Crystal  Symmetry  Theory  Atomic volume [Å^3/atom]  measured
LiPbF5  C2/c  r²SCANh  15.2  -
Al2 H6 K2 O7  Aea2  r2SCAN  11.2  -
P4 Si1 Sn1 Zn2  I-4  r2SCAN  20.7  -
dolomite-type MgSn(BO3)2  -  r2SCAN  9.6  volume = 9.55 Å³/atom (diffraction)
As2 K1 Pa1  R-3m  r2SCAN  30.0  -
α-BeH2  Ibam  r²SCAN+rVV10  7.7  volume = 8.09 Å³/atom (diffraction)
Li3Sc5Se8  R-3m  r²SCAN+rVV10  20.0  -
Ruddlesden-Popper SrSm2Al2O7  -  r2SCAN  11.4  -
Ir1 Ni4 Ta1  F-43m  r2SCAN  12.0  -
Hg1 Mg4 Se5  R3m  HSE06  27.0  -
O6 Sc3 V1  R-3  r²SCAN+U  11.5  -
Gd3 O7 Ru1  Cmcm  r2SCAN  13.1  volume = 13.11 Å³/atom (diffraction)
Ba1 Hf1 O8 P2  C2/m  r²SCAN+rVV10  14.6  -
C1 N2 Ti4  Cmcm  r2SCAN  10.6  -
Al1 Cu1 Se4 Zn2  Cm  r2SCAN  22.2  -
Ag1 Hf2 Pd3 Zr6  P4/mmm  r2SCAN  20.2  -